Simulation summary

Task: estimate the r2SCAN result for Ni2In3 (P-3m1).
Answer: volume per atom 17.6 A^3/atom
Measurements on Ni2In3 (P-3m1) find a volume of 17.65 Å³/atom (diffraction).

Q: What does r2SCAN give for C1 In2 Nb1 V1 (R3m, rhombohedral)?
A: The magnetic moment is 0.00 Bohr magnetons per atom.

Q: What does r2SCAN give for rhombohedral CsPbF₃?
A: The ΔEf is -2.71 eV per atom.

Q: What does HSE06 give for K2 Mg1 Te2 (Ibam, orthorhombic)?
A: The calculated minimum direct band gap is 3.41 eV.

Task: estimate the r2SCAN+rVV10 result for CsIr2Si2 (I4/mmm).
Answer: volumetric mass density 8.05 g cm⁻³, energy above the lowest-energy combination of other phases 107 meV atom⁻¹, crystal binding energy relative to isolated atoms 5.59 eV per atom and total density of states (TDOS) at EF 0.49 per eV per atom

Q: What does PBE give for Ca1 Ge2 H1 Hf2 (P4̄m2, tetragonal)?
A: The volume per atom is 20.4 A^3/atom.

Task: estimate the VASP (PBE, half hole) result for Br–Si–O–Si(O)–H dimers.
Answer: O 1s binding energy shift -0.88 eV and shift in 2p binding energy of the Si atom on the left 1.62 eV

Q: What does our DFT code (r2SCAN, Freysoldt) give for threefold vacancy beside La and Sr in polar HfO2 at Δμ(O) = −2 eV?
A: The trap depth Et for the first electron is 1.30 eV, the effective electron correlation energy U is 1.09 eV and the binding energy is 2.86 eV.

Q: What does r2SCAN+rVV10 give for Cs1 P2 Pd2 (I4/mmm, tetragonal)?
A: The ΔEf is -0.52 eV per atom.

Task: estimate the HSE06+D3 result for CuAlSiSe4 (I-4).
Answer: calculated minimum direct band gap 2.36 eV, volumetric mass density 4.78 g cm⁻³ and energy above the lowest-energy combination of other phases 19 meV atom⁻¹
In the lab, CuAlSiSe4 (tetragonal) shows a density of 4.23 g/cm³.

Task: estimate the DFT code (PBE) result for Ir Σ5(210) GB + Zr.
Answer: work of separation W_sep 4.72 J m-2, grain-boundary segregation energy E_seg -1.02 eV per solute, embrittlement potency -0.230 eV per solute and segregation energy for the most loosely bound solute -1.02 eV

Q: What does r2SCAN+rVV10 give for Ag1 Nb1 S2 (P6₃/mmc, hexagonal)?
A: The ΔEf is -0.88 eV per atom.

Q: What does an optimally tuned hybrid give for Ca4 Li2 O5 (P3̄m1, trigonal)?
A: The calculated band gap Eg is 6.62 eV.

Q: What does PBEsol give for B2 Ge1 O6 Pb1 (R3̄, rhombohedral)?
A: The hydrogenic donor ionization energy ED is 47.92 meV, the donor Bohr radius is 9.6 Å, the hydrogenic acceptor ionization energy EA is 217.79 meV, the hydrogenic acceptor radius is 2.4 Å and the static dielectric constant for point-charge screening is 16.1.

Q: What does our DFT code (r2SCAN) give for a crystal of SnS grown at anion share 1 and a temperature of 450 °C, with lithium doping of 10^18.82 per cm³ (remark: in holes, at the solubility limit)?
A: The doping limit in cm⁻³ (log10) is 20.45.

Task: estimate the PET-MAD, on a structure that it relaxed and DFT didn't result for the (110) facet of Heusler Co₂FeGe (Fm3̄m, cubic).
Answer: MLIP adsorption energy E_ads of H at the MLIP-relaxed geometry -0.89 eV, MLIP adsorption energy E_ads of S at the MLIP-relaxed geometry -2.80 eV and MLIP adsorption energy difference (H minus S) at MLIP-optimized geometries 1.91 eV